Simulation summary

compound	symmetry	theory	result	observed
Y3ONTe2	Pnma	r2SCAN	volume 23.4 Å³/atom	-
Sc2MnRh5B2	P4/mbm	r2SCAN	plasma frequency 3.20 eV; rms Fermi velocity 3.90 ×10⁵ m/s; resistivity times mean free path 19.8 ×10⁻¹⁶ Ω m²; lowest plasma frequency 2.15 eV; highest plasma frequency 4.64 eV; resistivity times mean free path along best axis 9.71 ×10⁻¹⁶ Ω m²	-
ReBr4	C2/m	r2SCAN+rVV10	electron density of states mass 7.8 m_e; effective density of conduction states at 300 K 5.5e+20 per cm³; distance to the next conduction band of its spin 0.02 eV; hole mass 1.4 m_e; hole density of states mass 5.0 m_e; effective density of valence states at 300 K 2.8e+20 per cm³	-
BaAuSn2	C2/c	r2SCAN	unscreened plasma energy of free electrons 3.28 eV; least unscreened plasma energy over polarisations 2.69 eV; lowest plasmon 11.27 eV; sunlight absorbed by an opaque piece 45 %; daylight through a 10 nm film 23 %; width of hyperbolic range 0.00 eV	-
Ce5Ge3C	Pm	r2SCAN	states at the Fermi level 1.07 per eV per atom	-
V3Ni7	C2/m	r2SCAN	mean Bader basin volume (V) 9.5 Å³; mean Bader basin volume (Ni) 11.8 Å³	-
Na3Pu2VSe6	C2/m	r2SCAN	mean Bader basin volume (Na) 9.7 Å³; mean Bader basin volume (Pu) 20.8 Å³; mean Bader basin volume (V) 12.4 Å³; mean Bader basin volume (Se) 35.8 Å³	-
K2Fe2NpO6	Cm	r2SCAN+U	distance to the next valence band of its spin 0.04 eV	-
Mg2AlB6	Pbam	r2SCAN	interband ε2 (0.5 eV) 20; interband ε2 (0.75 eV) 32; interband ε2 (1 eV) 19; interband ε2 (1.25 eV) 13; interband ε2 (1.5 eV) 13; interband ε2 (2 eV) 8.9	-
BaCu2(AsO4)2	P-1	r2SCAN+U	volume 14.8 Å³/atom	BaCu2(AsO4)2 (P21/c): volume 13.88 Å³/atom (diffraction)
Sr2TiWO6	P-1	r2SCAN+U	hole mass (at 7° from [1−10]) 2.3 m_e; hole mass (at 4° from the normal to the ab plane) 3.1 m_e; hole mass (at 8° from [110]) 4.0 m_e	-
Sc2ZrO	Cmmm	r2SCAN	bulk modulus 92 GPa	-
MnPd7As2	I4/mmm	r2SCAN	states at the Fermi level per eV per atom of its element (Mn 3d) 0.14; states at the Fermi level per eV per atom of its element (Pd 4d) 0.25; states at the Fermi level per eV per atom of its element (As 4s) 0.054; states at the Fermi level per eV per atom of its element (As 4p) 0.46	-
CaIrPtSi2	I-4m2	r2SCAN	theoretical band gap with spin-orbit coupling 0.00 eV	-
Pt2CuB	Cmcm	r2SCAN	colour CIELAB (L*) 80; colour CIELAB (a*) -2; colour CIELAB (b*) 2; colour CIELAB (C*) 3	-
Y2Pd3Ge5	Ibam	r2SCAN	states at the Fermi level 0.31 per eV per atom	-